Compound, Symmetry, System, Method, Remark, V/N [Å3/atom], experiment
Bi2CoO4, P4_2/mbc, -, PBE+U, -, 16.8, -
WN (tungsten mononitride), P6_3mc, -, PET-OMAD-S (machine-learned potential), -, 11.5, WN (P-6m2): volume = 10.23 Å³/atom (diffraction)
HgCd2BeTe4, Pm, +1.5% biaxial strain in the (010) plane, GGA-PBE, -, 33.1, -
Hg2SSe, Pmn2_1, -, Stillinger-Weber (force field), -, 26.6, -
HfTi3Si4, Pm, -1.5% biaxial strain in the (001) plane, GGA-PBEsol, -, 14.9, -
NbPtS4, C2/m, at 1 GPa, PBE+D3(BJ), -, 18.4, -
NiPdTi2Si4, Pm, +3.6% uniaxial strain along [001], PET-OMat-S (machine-learned potential), -, 14.4, -
Ni2Si, Pnma, -, PET-OMAD-S (machine-learned potential), -, 10.6, volume = 10.92 Å³/atom (diffraction)
TlI, Fm-3m, +0.5% biaxial strain in the (001) plane, WC, -, 40.6, unstrained TlI (Pm-3m): volume = 36.99 Å³/atom (diffraction)
Al2GaPAs2, P3m1, at 4.5 GPa, GFN1-xTB (tight binding), -, 20.8, -
K2S, Fm-3m, -, GGA-PBE, -, 34.7, volume = 33.65 Å³/atom (diffraction)
CuCa2SbO4, P4/mmm, at 10 GPa, MACE-MPA-0 (machine-learned potential), -, 12.7, -
tetragonal zinc(II) fluoride, -, -, r²SCAN, -, 11.6, volume = 11.56 Å³/atom (diffraction)
W2NbTa, F-43m, at 3 GPa, GGA-PBEsol, -, 16.3, -
RuGe, F-43m, -, GGA-PBE, -, 20.7, -
B2 FeCo, -, -1.2% biaxial strain in the (001) plane, MEAM (force field), -, 11.6, unstrained FeCo (Pm-3m): volume = 11.66 Å³/atom (diffraction)
SiGe3, P-4m2, -, PBEsol+SOC, -, 22.3, -
MnTe (manganese monotelluride), P6_3/mmc, -, revPBE, doubtful: it relaxed to a cell whose proportions differ from the given one's by over 8%, 23.9, MnTe (Fm-3m): volume = 26.73 Å³/atom (diffraction)
NiCu3Al4, P4/mmm, +1.5% biaxial strain in the (110) plane, PET-OMat-S (machine-learned potential), -, 13.1, -
HgSrPBr, Pmm2, -, GGA-PBE, -, 31.9, -
Janus SnSSe, P3m1, -, PBE+D3(BJ), -, 24.0, -
SnSi2O6, C222, -, PET-MAD-S 1.6 (machine-learned potential), -, 16.2, -
W2SSe3, P3m1, -, PBE+D3(BJ), -, 19.2, -
KO3Br, R3m, -3% biaxial strain in the (0001) plane, PBEsol+D3, doubtful: it relaxed to a cell whose proportions differ from the given one's by over 8%, 15.3, unstrained KO3Br (R3m): volume = 16.95 Å³/atom (diffraction)
body-centered cubic metallic silver, -, -, EAM (force field), -, 17.7, "Ag (Fm-3m): volume = 17.05 Å³/atom (293 K, diffraction)"
ZnCdTe2, R3m, -1% uniaxial strain along [11-20], MACE-MPA-0 (machine-learned potential), -, 33.1, -
Pb2ZrTiO6 (lead zirconate titanate 50/50), P4/mmm, at 7.5 GPa, MACE-MPA-0 (machine-learned potential), -, 13.2, -
stannite copper cadmium tin selenide, -, -, PBE+D3(BJ), -, 24.6, volume = 24.26 Å³/atom (diffraction)
ZnCdAsCl, R3m, at 1.5 GPa, PET-OMAD-S (machine-learned potential), -, 24.3, -
TiSnMg2O6, Pmm2, -, r²SCAN, -, 13.1, -
HgCdSe2, Pmn2_1, -, Stillinger-Weber (force field), -, 27.9, -
GaIn3N2As2, Pmm2, -, GGA-PBEsol, -, 19.9, -